ordered Mg0.75Cd0.125Zn0.125O (C2/m, #12), +0.75% strain applied along the [100] axis
functional: vdW-DF
volume: 11 Å³/atom

TiO2 (P3_221, #154)
functional: HSE06
theoretical band gap: 5.1 eV
measured: TiO2 (anatase, I41/amd): band gap 3.2 eV

PbRu2SnO6 (P4/mmm, #123)
functional: SevenNet-0 (machine-learned potential)
lowest optical phonon at the zone centre (negative if imaginary): -188.6 cm⁻¹

BaFe9Sn4 (I4/mcm, #140)
functional: PBE
largest spin moment on one atom: 2.490 μB

InTe (Fm-3m)
functional: PBE+D3
remark: without LO-TO splitting
top optical phonon: 78 cm-1

W3Nb3Co7 (R3m, #160)
functional: LAK
remark: doubtful: it includes the strain energy of another functional's geometry
energy of formation: 0.3 eV/atom

PbGe (I-4m2, #119)
functional: MACE-MPA-0 (machine-learned potential)
energy of formation: 0.3 eV/atom

GaB5N6 (P-62m, #189)
functional: LDA
theoretical smallest direct gap: 3.731 eV

AlB3N4 (Pm), +1.8% shear strain between [100] and [010]
functional: PBE0@PBE
theoretical smallest direct gap: 5.711 eV

La2ScAlO6 (I4/m, #87)
functional: PBE
hole mass (harmonic mean over directions): 0.989 m_e

CoAg2 (P-3m1, #164)
functional: PBE+D2
remark: not the ground state; doubtful: it includes the strain energy of another functional's geometry
energy of formation: 0.4 eV/atom

α-NiS
functional: PBE
remark: without LO-TO splitting
top optical phonon: 273 cm-1
measured: NiS (R3m): highest zone-centre phonon 370 cm⁻¹ (Raman)